Calculated properties

We ran r²SCAN on B2 TiRu (space group Pm-3m) and found that its volume is 14 Å3/atom. Measurements on it find a volume of 14.47 Å³/atom (diffraction).

When VMo2AlN4 (space group P3m1) is calculated with PET-OMAD-S (machine-learned potential), the volume is 11 Å3/atom.

When SrAl2S4 (space group Cccm) is calculated with PBEsol, the volume is 23 Å3/atom.

When La2Ni3Ge (space group P-6m2) is calculated with PBEsol, the volume is 19 Å3/atom.